First-principles data

Formula; Symmetry; Case; measured; Functional; Remark; Result
MgCu₂SiO₄; P3̄m1; -; -; MACE-MPA-0 (machine-learned potential); -; stiffness matrix element C44 38.01 GPa
W3MoO12; P4; +1.5% biaxial strain in the (001) plane; -; PBE; -; average volume per atom 14.5 Å³ per atom
AuYS2; P3m1; -; -; PBEsol; -; "mass per unit volume 6.213 g/cm^3; average nearest-neighbor distance 2.565 Å; a 4.390 Å; cell parameter along the c axis 5.605 Å; mean bond length between the Y site and its 4 nearest neighbours 2.613 Å"
Sr₂TiMnO₆ (strontium titanium manganese oxide); Fm3̄m; -; -; PBEsol+U; not the ground state; total magnetic moment per atom 0.30 μ_B/atom
gamma-Nb₄N₃; I4/mmm; -0.8% biaxial strain in the (001) plane; -; LDA; -; "electronic DOS in a window of about ±0.2 eV centered on the Fermi energy 0.379 states/eV per atom; E_strain 3.898 meV atom⁻¹; average in-plane stress (σxx + σyy)/2 (tensile > 0) -6.507 GPa"
Ba₂HfZrO₆ (barium hafnium zirconium oxide); P4/mmm; -; -; PBE; -; average volume per atom 15.0 Å³ per atom
Co3PdSi8; C2/m; -; -; RPBE; -; electronic DOS in a window of about ±0.4 eV centered on the Fermi energy 0.286 states/eV per atom
zinc-blende indium phosphide; F4̄3m; -; highest zone-centre phonon = 308.2 cm⁻¹ (zincblende, 4.2 K, quoted from earlier work); SevenNet-l3i5 (machine-learned potential); without LO-TO splitting; ω_max(Γ) 331 cm⁻¹